First-principles data

According to r2SCAN+rVV10, the cobalt monoarsenide(11-24) surface [No. 194] has a γ_surf of 1.50 J/m^2. At the r2SCAN level, titanium tungsten carbide (Ti4WC5) [No. 166] shows a surface energy of the most stable facet and termination of 1.62 J/m^2 and a work function of the most stable termination of the lowest-energy surface of 4.07 eV. At the r2SCAN level, lithium tellurate [No. 91] shows a bulk modulus of 75 GPa. According to r2SCAN, L12 CuAu3 has a crystal density of 16.85 g cm⁻³, a signed distance to the hull of all other phases (positive above) of 13 meV atom⁻¹, a cohesive energy of 3.56 eV per atom and a D(EF) of 0.27 per eV per atom. At the r2SCAN level, the C15 NdIr2(100) surface shows a γ_surf of 1.97 J/m^2. At the HSEsol level, Ca7Sn4VSe16 [C2/m] shows a ΔEf of -1.35 eV per atom. According to r2SCAN, lanthanum rhodium germanide (LaRhGe) [No. 109] (without spin polarization) has a ΔEf of -0.96 eV per atom. When SrRuO3 (Pnma) is measured, the volume is 12.08 Å³/atom (diffraction). At the r2SCAN level, GdFeO3-type monostrontium ruthenate shows a volume per atom of 12.1 A^3/atom. According to r2SCAN, the (010) surface plane of silver tin antimonide (AgSn2Sb3) [No. 9] has a γ_surf of 0.47 J/m^2. Experiment gives Al2Se3 (Cc) a volume of 24.63 Å³/atom (diffraction). According to HSE06, dialuminum triselenide [No. 9] has a volume per atom of 25.4 A^3/atom. At the r2SCAN+rVV10 level, the (20-21) surface plane of Na-Li-Bi compound NaLiBi [No. 189] shows a γ_surf of 0.52 J/m^2. According to r2SCAN, the pentaniobium trisilicide(211) surface [No. 140] has an electron work function of 4.25 eV. According to r2SCAN, manganese tin silicide (Mn10Sn3Si3) [No. 189] has an E_form of the lowest-energy stoichiometric antisite pair of -0.72 eV. At the r2SCAN level, hafnium zirconium rhenium oxide (Hf14ZrReO32) [No. 1] shows a volume per atom of 11.5 A^3/atom. According to r2SCAN+rVV10, the magnesium telluride(110) surface [No. 216] has a depth of the valence band maximum below the vacuum level in semilocal DFT of 6.12 eV and a CBM depth below vacuum (semi-local functional) of 3.03 eV. At the a hydrogen-like model (on r2SCAN+rVV10's band mass) level, copper at the cadmium position in CdSnSbP [No. 9] (remark: a hydrogen-like estimate) shows an acceptor ionization energy of 0.02 eV and a trap depth of the deepest defect level, relative to the nearest band edge of 0.02 eV. According to optB86b-vdW, scandium selenide (ScSe3) [No. 11] has a ΔEf of -0.99 eV per atom. At the r2SCAN level, the (331) surface plane of Zr-Rh-Al compound Zr6Rh7Al16 [No. 225] shows a γ_surf of 1.98 J/m^2. According to r2SCAN, the (110) surface plane of V-Fe-Co compound VFe4Co [No. 123] has a γ_surf of 2.57 J/m^2. According to r2SCAN, titanium telluride (Ti5Te) [No. 12] has a ΔEf of -0.24 eV per atom. At the r2SCAN level, Sc3SiSe2 [C2/c] (remark: 100% if the elements aren't told apart) shows a fraction of the Wulff shape covered by the predominant {hkl} family of 67 %. According to r2SCAN+rVV10, the Hf-Pt compound HfPt2 [No. 63] has a net spin moment of 0.00 μB per atom. At the r2SCAN+rVV10 level, MnPd6Bi [P4/mmm] (face: (1 1 2)) shows a surface energy γ of the (112) face with its energetically favored termination of 1.23 J/m^2 and a Φ_(112) (most stable termination) of 4.59 eV. At the r2SCAN+rVV10 level, hafnium nitride (Hf7N8) [No. 2] shows an equilibrium crystal shape (ECS) elongation of 1.02, an ECS flatness of 1.042, a fraction of the Wulff shape covered by the predominant {hkl} family of 29 %, a surface energy weighted by Wulff facet area fractions of 1.93 J/m^2, a formation energy at a particle size of 5 nm of -1.778 eV per atom and a Wulff shape sphericity Ψ of 0.84.